body-centered cubic Ru was studied in GW (G0W0@PBE), where its theoretical E<sub>g</sub> equals 0.00 eV. When Ru (phase not stated) is measured, the band gap is 0 eV (a metal, no gap).

Within DFT (LDA), Nb8Re (space group I4/mmm) (at 16 GPa) is found to have an average DOS within approximately ±0.2 eV of the Fermi level of 1.011 states/eV per atom.

Within DFT-PBEsol, tetragonal CsInSe (space group P4/nmm, tetragonal) is found to have an imaginary refractive index (193 nm) of 1.165.

SnS (space group P21/m) (+1% biaxial strain in the (001) plane) was studied in rSCAN, where its theoretical min. direct gap equals 1.030 eV. In the lab, unstrained SnS (orthorhombic alpha, Pnma) shows a smallest direct gap of 1.5 eV.

Within DFT-PBEsol, tetragonal Fe<sub>2</sub>TaTi<sub>5</sub> (space group P-4m2, tetragonal) is found to have an average DOS within approximately ±0.2 eV of the Fermi level of 1.409 states/eV per atom.

cubic B<sub>12</sub>Pu (space group Fm-3m, cubic) (under uniaxial strain of +3% in the [001] direction) was studied in HSE12s, where its theoretical E<sub>g</sub> equals 0.00 eV.

tetragonal MgPb<sub>4</sub>Se<sub>4</sub>Te (space group I4mm, tetragonal) was studied in PET-OMat-S (machine-learned potential) (remark: without LO-TO splitting), where its maximum zone-center phonon frequency (no LO-TO splitting) equals 257 1/cm.

Within HSE06+D3, triclinic CH<sub>2</sub>As<sub>4</sub> (space group P1, triclinic) is found to have a cell volume per atom of 20.0 Å^3/atom.